Simulation summary

DFT-HSE06 predicts that a neutral In vacancy in a sheet of GaInS2 (36-atom simulation cell) has a calculated max. energy gap near E_F of 1.906 eV, a total spin moment per cell of 1 μ_B and a largest on-site spin moment of 0.267 μ_B. HSE06@PBE predicts that trigonal AlGaInN3 (P3m1) has a calculated max. energy gap near E_F of 1.905 eV and a calculated energy separation between the highest filled and lowest empty states of 1.905 eV. DFT-PBEsol predicts that a Hg dopant on a Ga site (site 6 of 6) in monoclinic Ga3P2As (Cm) (8.33% Hg doping) has a calculated max. energy gap near E_F of 0.644 eV and a calculated energy separation between the highest filled and lowest empty states of 0.000 eV. DFT-PBE predicts that a neutral Ga vacancy in AlGaO3 (R3c) (40-atom cell) has a calculated max. energy gap near E_F of 3.383 eV and a calculated energy separation between the highest filled and lowest empty states of 0.000 eV. Measurements on AlGaO3 (alloy, R-3c) find a band gap of 6.45 eV (film, XPS energy-loss onset). r2SCAN+D3(BJ)-ATM predicts that Al2TaNbN4O2 (P1) has a calculated max. energy gap near E_F of 3.216 eV and a calculated energy separation between the highest filled and lowest empty states of 3.216 eV. DFT (LDA) predicts that a N dopant on a S site in 1T-HfS2 (+3% equibiaxial strain parallel to (0001), N doping level 16.7%) has a calculated max. energy gap near E_F of 1.502 eV and a calculated energy separation between the highest filled and lowest empty states of 0.000 eV. Experiment gives undoped HfS2 (P-3m1) a band gap of 1.7 eV. AM05 gives a Ta dopant on a Ti site in cubic TiHf3O8 (P-43m) (1 of 4 replaced) a calculated max. energy gap near E_F of 3.446 eV and a calculated energy separation between the highest filled and lowest empty states of 0.000 eV. DFT-HSE06 gives the neutral O interstitial in hexagonal Al3ScC3 (P63/mmc) (42-atom simulation cell) a calculated max. energy gap near E_F of 0.647 eV and a calculated energy separation between the highest filled and lowest empty states of 0.000 eV. r2SCAN+D3(BJ) predicts that trigonal PtSnS4 (P-3m1) has a calculated max. energy gap near E_F of 1.114 eV and a calculated energy separation between the highest filled and lowest empty states of 1.114 eV. revPBE predicts that Al substituting for Si in SnSi4Ge5 (I-4) (1 in 12) has a calculated max. energy gap near E_F of 0.581 eV and a calculated energy separation between the highest filled and lowest empty states of 0.000 eV. DFT-HSE06 predicts that monoclinic Al4GaP4As (Cm) has a calculated max. energy gap near E_F of 2.167 eV and a calculated energy separation between the highest filled and lowest empty states of 2.167 eV. DFT (LDA) predicts that hexagonal AlGaIn2O6 (P-6m2) has a calculated max. energy gap near E_F of 1.738 eV and a calculated energy separation between the highest filled and lowest empty states of 1.738 eV. DFT (LDA) gives rhombohedral Sn9Se17Cl (R3m) a calculated max. energy gap near E_F of 0.582 eV and a calculated energy separation between the highest filled and lowest empty states of 0.000 eV. PW91 predicts that a Ge dopant on an In site in rhombohedral AlInO3 (R3c) (1 of 8 replaced) has a calculated max. energy gap near E_F of 2.165 eV and a calculated energy separation between the highest filled and lowest empty states of 0.000 eV. HSE06+D3(BJ) gives a Cu dopant on a Mg site in a sheet of MgI2 (1 of 12 replaced) a calculated max. energy gap near E_F of 3.210 eV, a calculated energy separation between the highest filled and lowest empty states of 0.988 eV, a total spin moment per cell of 1 μ_B and a largest on-site spin moment of 0.462 μ_B. HSE06@PBE gives a neutral O vacancy (next to 4 Mg and 2 Zn) in Mg3ZnO4 (Cmmm) (32-atom cell) a calculated max. energy gap near E_F of 3.278 eV and a calculated energy separation between the highest filled and lowest empty states of 3.278 eV. DFT-HSE06 predicts that Bi2VAsO8 (C2) has a calculated max. energy gap near E_F of 3.617 eV and a calculated energy separation between the highest filled and lowest empty states of 3.617 eV. DFT-PBE gives S substituting for Se in rock-salt PbSe (Fm-3m) (1 in 16) a calculated max. energy gap near E_F of 0.250 eV and a calculated energy separation between the highest filled and lowest empty states of 0.250 eV. In the lab, undoped PbSe (halite, Fm-3m) shows a band gap of 0.27 eV. AM05 predicts that rhombohedral SnSi4C5 (R3m) has a calculated max. energy gap near E_F of 1.032 eV and a calculated energy separation between the highest filled and lowest empty states of 1.032 eV. DFT-r2SCAN predicts that trigonal AlGa3P2As2 (P3m1) has a calculated max. energy gap near E_F of 1.491 eV and a calculated energy separation between the highest filled and lowest empty states of 1.491 eV. DFT-PBEsol predicts that a neutral Al vacancy (next to 4 As) in Al3PAs2 (I-4m2) (30-atom cell) has a calculated max. energy gap near E_F of 1.016 eV and a calculated energy separation between the highest filled and lowest empty states of 0.000 eV. DFT-HSE06 gives a neutral Si-on-Ge antisite defect in hexagonal Ge3Si3N8 (P-6) (28-atom simulation cell) a calculated max. energy gap near E_F of 4.744 eV and a calculated energy separation between the highest filled and lowest empty states of 4.744 eV. PBE+D3(BJ) gives trigonal Zn6S4SeTe (P3m1) a calculated max. energy gap near E_F of 0.521 eV and a calculated energy separation between the highest filled and lowest empty states of 0.521 eV. DFT-r2SCAN gives rhombohedral Al2GaInO6 (R3) a calculated max. energy gap near E_F of 3.656 eV and a calculated energy separation between the highest filled and lowest empty states of 3.656 eV. HSE03 gives a neutral Sn interstitial in Cs2SnI6 (Fm-3m) (36-atom cell) (remark: doubtful) a calculated max. energy gap near E_F of 0.806 eV. DFT-HSE06 predicts that a Co dopant on a Ru site (site 1 of 2) in triclinic RuP4 (1 of 6 replaced) (remark: doubtful) has a calculated max. energy gap near E_F of 1.162 eV. In experiments on undoped RuP4 (h, triclinic, P-1), the band gap is 0.64 eV (powder, 400 to 550 K, thermal gap, twice the resistivity activation energy, resistivity vs temperature). HSE06@PBE gives the neutral O interstitial in trigonal Se (P3121) (27-atom simulation cell) a calculated max. energy gap near E_F of 0.966 eV and a calculated energy separation between the highest filled and lowest empty states of 0.966 eV. In experiments on undoped Se (hexagonal, P3121), the band gap is 1.74 eV (300 K, direct). PBE+D3 gives α-CsHF2 a calculated max. energy gap near E_F of 6.743 eV and a calculated energy separation between the highest filled and lowest empty states of 6.743 eV. DFT-PBEsol gives wolframite-type MoMnO4 (P2/c) a calculated max. energy gap near E_F of 0.500 eV and a calculated energy separation between the highest filled and lowest empty states of 0.416 eV. DFT-r2SCAN predicts that a neutral Ga vacancy in rhombohedral GaIn2LuO6 (R3) (40-atom simulation cell) has a calculated max. energy gap near E_F of 2.204 eV and a calculated energy separation between the highest filled and lowest empty states of 0.121 eV. SCAN predicts that a Te dopant on an I site (4-fold site) in orthorhombic CsI3 (Pnma) (8.33% Te doping) has a calculated max. energy gap near E_F of 1.051 eV and a calculated energy separation between the highest filled and lowest empty states of 0.401 eV. In experiments on undoped CsI3 (Pnma), the band gap is 1.79 eV (single crystal). HSE03 predicts that trigonal Zn3S2Se (P3m1) has a calculated max. energy gap near E_F of 2.591 eV and a calculated energy separation between the highest filled and lowest empty states of 2.591 eV.